Calculated properties

crystal, space group, system, method, remark, result, experiment
ordered AlP0.25As0.75, "Pmm2, No. 25", "Sb dopant on an As site (Sb_As) (site 2 of 2), substituted fraction x = 1/12", PBE0@PBE, -, calculated widest band gap in the vicinity of the Fermi level 2.494 eV; calculated electronic gap between occupied and empty levels 2.494 eV, -
TaWMo2, Fm-3m, -, r2SCAN+rVV10, -, density of states within about 0.2 eV of the Fermi energy 0.426 states/eV per atom; Fermi velocity averaged over the Fermi surface 7.773 10⁵ m/s, -
ZrMoSe2Te2, Cm, "sheet, 1 layer", rev-vdW-DF2, -, density of states within about 0.2 eV of the Fermi energy 0.430 states/eV per atom, -
TaSiC2, "P3m1, No. 156", "In dopant on a Ta site (In_Ta), substituted fraction x = 1/9", PBEsol, -, density of states within about 0.4 eV of the Fermi energy 0.306 states/eV per atom, -
NbMnGe4, C2/m, "(100) surface, 4.2 Å film", PBE, -, nearest-neighbor distance averaged over all atoms 2.647 angstrom; film thickness t from the outermost nuclear positions 2.634 angstrom; minimum interatomic distance 2.621 angstrom, -
HfNb2CN2, Immm, -, PET-OMat-S (machine-learned potential), -, volume 11.5 Å³ per atom, -
Co6TaTi, "P4/mmm, No. 123", "neutral H interstitial (H_i), pure-element reservoirs, 32-atom supercell", MS2, doubtful: it includes the strain energy of another functional's geometry, E_f 0.03 eV, -
B20 CoSi, P213, "(001) surface, 4.4 Å film", LDA, -, work function φ 4.84 eV, CoSi (P213): work function = 4.87 eV (polycrystal)
Ti3Sb, Pm-3n, "neutral Ti-on-Sb antisite, 32-atom cell, Ti-rich", PBEsol, -, E_f -0.09 eV, -
Ag2Sc, "I4/mmm, No. 139", "Hf dopant on a Sc site (Hf_Sc), 11.1% Hf substitution", PBE, -, unit cell dimension a 3.565 angstrom; unit cell dimension c 8.966 angstrom; mean dopant–neighbour distance over the 10 closest atoms 2.935 angstrom; ΔV_atom/V_atom -0.193 %, -
Ru2B3, P63/mmc, -, PBE, -, density of states within about 0.4 eV of the Fermi energy 0.218 states/eV per atom, -
Al2Cu, C2/m, "neutral Cu-on-Al antisite (next to 6 Al and 6 Cu), 36-atom cell, Al-rich", revPBE+D3(BJ), doubtful: it includes the strain energy of another functional's geometry, E_f 0.30 eV, -
Ge2N2O(110) surface, "Cmc21, No. 36", 4.9-Å-thick slab, r²SCAN, -, valence band maximum below the vacuum level 6.84 eV, -
LuYNi2In, Amm2, "(010) surface, 7.7 Å film", MACE-MPA-0 (machine-learned potential), -, surface energy σ 1.20 J/m², -
ordered GeS0.5Se0.25Te0.25, "Pm, No. 6", "neutral Ge vacancy (V_Ge) (site 1 of 4), 32-atom host supercell", PBEsol, "doubtful: the moment doesn't fit the electron count, so bands are partly filled on this k-mesh", net μ_spin per cell 0.666 μB; highest spin moment of any atom 0.128 μB, -
ordered Mo0.5W0.5S2, "P-6m2, No. 187", "Sc dopant on a Mo site (Sc_Mo), 11.1% Sc-doped, under -0.5% (0001) epitaxial strain", PBE+D3(BJ), -, unit cell dimension a 3.136 angstrom; unit cell dimension c 12.04 angstrom; mean dopant–neighbour distance over the 6 closest atoms 2.474 angstrom; ΔV_atom/V_atom -0.797 %, -
2H-InAs(11-20) surface, -, 8.6-Å-thick slab, LDA, -, surface energy σ 0.59 J/m², "InAs (F-43m): surface energy = 0.43 J/m² (single crystal, (110) face, indentation)"
ordered Sn0.5Si0.5STe, "Pm, No. 6", -, PBE+D3(BJ), -, volume 24.2 Å³ per atom, -
LuNi4As2, P42/mnm, "(001) surface, 7.4 Å film", PBEsol, -, nearest-neighbor distance averaged over all atoms 2.385 angstrom; film thickness t from the outermost nuclear positions 5.931 angstrom; minimum interatomic distance 2.284 angstrom, -
WTe2, -, "neutral W-on-Te antisite in a sheet, 36-atom cell", HSE06, "doubtful: the step to a band edge, which was taken from another method's bands, may not hold here", calculated electronic gap between occupied and empty levels 0.337 eV, -
Nb2N3(10-10) surface, "P-3m1, No. 164", 10.4-Å-thick slab, PBEsol, -, surface energy σ 2.25 J/m², -
Sc3BIn, "R-3m, No. 166", -, SevenNet-0 (machine-learned potential), -, volume 20.8 Å³ per atom, Sc3BIn (Pm-3m): volume = 18.96 Å³/atom (diffraction)
FeLiSSe(11-20) surface, "P3m1, No. 156", 3.5-Å-thick slab, LDA, doubtful, work function φ 4.89 eV, -
AlGa2PAs2(010) surface, "Imm2, No. 44", 8.0-Å-thick slab, HSE06@PBE, -, calculated min. direct gap 2.197 eV, -
ordered Mg0.5Zn0.5O(11-20) surface, "R-3m, No. 166", 9.0-Å-thick slab, PW91, -, surface energy σ 1.98 J/m², -
body-centered cubic Mo, -, -, PBE, -, density of states within about 0.2 eV of the Fermi energy 0.616 states/eV per atom; Fermi velocity averaged over the Fermi surface 8.051 10⁵ m/s, -
ordered NiGe0.5Si0.5(010) surface, "Pmc21, No. 26", 5.7-Å-thick slab, PET-OMat-S (machine-learned potential), -, surface energy σ 1.78 J/m², -
zincblende AlN, -, "S dopant on a N site (S_N), substituted fraction x = 1/27", PBE, -, unit cell dimension a 4.437 angstrom; mean dopant–neighbour distance over the 4 closest atoms 2.220 angstrom; ΔV_atom/V_atom 2.299 %, -
ordered In0.5Ga0.5Se0.75Te0.25, "P3m1, No. 156", "neutral Se vacancy (V_Se) (site 1 of 3), pure-element reservoirs, 32-atom supercell", vdW-DF-C09, -, E_f 2.30 eV, -
ordered W0.5Mo0.5Te2, "Pm, No. 6", -, LDA, -, density of states within about 0.4 eV of the Fermi energy 0.339 states/eV per atom, -
CoRuTa2(110) surface, "P4/mmm, No. 123", 4.3-Å-thick slab, PBEsol, -, density of states within about 0.2 eV of the Fermi energy 0.833 states/eV per atom, -
Hg2PBr, "R3m, No. 160", -, PBE+D4, -, density of states within about 0.2 eV of the Fermi energy 0.111 states/eV per atom, -